According to PBE+D3(BJ), 2H-WSSe (+1% biaxial strain parallel to (0001)) has an ε(0) of 12.7.
According to DFT (PBEsol), HfZrC2 in R-3m (+3.6% shear strain between [0001] and [1-100]) has a mean NN distance of 2.296 Å, a shortest Zr–X distance (X in the first shell) of 2.308 Å and a longest Zr–neighbour distance in the first coordination sphere of 2.372 Å.
According to DFT (PBE), SrCaZrMnO6 in Pmmm has a net spin moment of 0.30 μ_B/atom.
According to r2SCAN meta-GGA, monoclinic Pb₃Cd₂Se₅ in C2/m, monoclinic has a shortest Cd–X distance (X in the first shell) of 2.767 Å and a longest Cd–neighbour distance in the first coordination sphere of 3.038 Å.
According to rev-vdW-DF2, trigonal ordered GeS₀.₈Se₁.₂ in P3̄m1, trigonal has a length of lattice vector a of 3.543 Å, a lattice parameter c of 29.89 Å, a crystal density of 4.932 g/cm³, a mean NN distance of 2.520 Å, a shortest S–X distance (X in the first shell) of 2.465 Å and a longest S–neighbour distance in the first coordination sphere of 2.473 Å.
According to r2SCAN meta-GGA, orthorhombic ordered CdS₀.₂Se₀.₆Te₀.₂ in Imm2, orthorhombic has a hole effective mass m_h* harmonically averaged over directions of 0.267 m₀.
According to DFT (PBEsol), rhombohedral SrAl₂PbO₆ in R32, rhombohedral has a formation enthalpy of -2.38 eV atom⁻¹.
At the r2SCAN+D3(BJ) level, AlB3N4 in Imm2 (at 3 GPa) shows a longest Al–neighbour distance in the first coordination sphere of 1.686 Å and a volume strain ε_V of -6.716 %.
According to PBE+D3(BJ), orthorhombic LiSe₂NbO₇ in Cmcm, orthorhombic has a hole effective mass m_h* harmonically averaged over directions of 1.107 m₀.
At the DFT (PBEsol) level, TiNb3Ru8Al4 in R-3m (+2.4% biaxial strain in the (0001) plane, other dimensions held) shows a DOS within ~0.4 eV of E_F of 0.282 states/eV per atom, an energy relative to the unstrained structure of 25.88 meV per atom and a mean in-plane normal stress in the tension-positive convention of 11.97 GPa.
Measurements on GaAl2N3 (alloy, P63mc) find a band gap of 4.87 eV (film, optical transmittance and reflectance). According to PBE0+D4, monoclinic GaAl₂N₃ in Cm, monoclinic (+3.6% biaxial strain parallel to (001)) has a theoretical minimum direct band gap of 4.643 eV.
At the DFT-LDA level, trigonal Al₃SbAs₂ in P3m1, trigonal shows an average electron effective mass of 0.08 m₀.
Experiment gives unstrained BaTiO3 (R3m) a volume of 12.84 Å³/atom (diffraction). At the DFT (PBEsol) level, rhombohedral BaTiO₃ (+3% biaxial strain parallel to (0001)) shows a mean atomic volume of 13.5 A^3/atom.
According to DFT (PBEsol), naquite (FeSi) (uniaxial strain ∥ [111]: -1.6%) has an energy relative to the unstrained structure of 3.594 meV per atom and an applied uniaxial stress (σ > 0 for tension) of -6.684 GPa.
According to DFT (PBEsol), tetragonal ordered Sc₀.₇₅In₀.₂₅N in P4/mmm, tetragonal has a formation enthalpy of -1.48 eV atom⁻¹.
At the rSCAN level, trigonal CoAg in P3m1, trigonal (non-spin-polarized) shows a theoretical E_gap of 0.00 eV.